{"compound": "ordered In0.75Ga0.25P", "space_group": "P-43m", "experimental value": "In0.75Ga0.25P (P63mc): band gap 1.6 eV (nanostructure, 10 K, photoluminescence assigned to band-to-band emission)", "method": "HSE06@PBE", "calculated minimum vertical band gap [eV]": 1.287}
{"compound": "SnMgO2", "space_group": "Pm", "system": "external pressure of 7.5 GPa", "method": "HSE06@PBE", "calculated minimum vertical band gap [eV]": 1.914}
{"compound": "B3NPAs", "space_group": "P3m1", "method": "hybrid DFT (HSE06)", "calculated minimum vertical band gap [eV]": 0.754}
{"compound": "Pb4Sb2S5Te2", "space_group": "R-3m", "method": "hybrid DFT (HSE06)", "calculated minimum vertical band gap [eV]": 0.643}
{"compound": "YAl3O6", "space_group": "C2/m", "system": "-3.6% biaxial strain in the (001) plane", "method": "DFT (r2SCAN)", "calculated minimum vertical band gap [eV]": 5.645}
{"compound": "In3TeSeS", "system": "sheet", "method": "HSE06@PBE", "calculated minimum vertical band gap [eV]": 2.229}
{"compound": "AgMgSrN", "space_group": "F-43m", "method": "hybrid DFT (HSE06)", "remark": "doubtful: the k-points may have missed a band edge, or a crossing of bands", "calculated minimum vertical band gap [eV]": 0.220}
{"compound": "Ca3SnI8", "space_group": "P3m1", "system": "+1% biaxial strain in the (0001) plane, other dimensions held", "method": "rev-vdW-DF2", "calculated minimum vertical band gap [eV]": 2.167}
{"compound": "ordered In0.5Al0.5P", "space_group": "P3m1", "experimental value": "In0.5Al0.5P (alloy, F-43m): smallest direct gap 2.69 eV (film, 5 K)", "method": "HSE06@PBE", "calculated minimum vertical band gap [eV]": 2.030}
{"compound": "PbAs2S2Te2", "space_group": "R-3m", "method": "hybrid DFT (HSE06)", "calculated minimum vertical band gap [eV]": 0.743}
{"compound": "In2YN3", "space_group": "Immm", "system": "+1.6% (001) biaxial strain", "method": "HSE06@PBE", "calculated minimum vertical band gap [eV]": 1.278}
{"compound": "Sn2TiSSe5", "space_group": "P3m1", "system": "+3% [11-20] uniaxial strain, lateral dimensions fixed", "method": "MS2", "calculated minimum vertical band gap [eV]": 0.498}
{"compound": "YAl2BN4", "space_group": "Pm", "method": "hybrid DFT (HSE06)", "calculated minimum vertical band gap [eV]": 3.264}
{"compound": "BiCuF4", "space_group": "R-3m", "method": "DFT-PBE", "calculated minimum vertical band gap [eV]": 0.795}
{"compound": "Zr3PbO4F6", "space_group": "Fm-3m", "system": "external pressure of 16 GPa", "method": "HSE06@PBE", "calculated minimum vertical band gap [eV]": 4.686}
{"compound": "Al2InP2Sb", "space_group": "P3m1", "system": "lattice fixed to that of InAl2P2As", "method": "hybrid DFT (HSE06)", "calculated minimum vertical band gap [eV]": 1.548}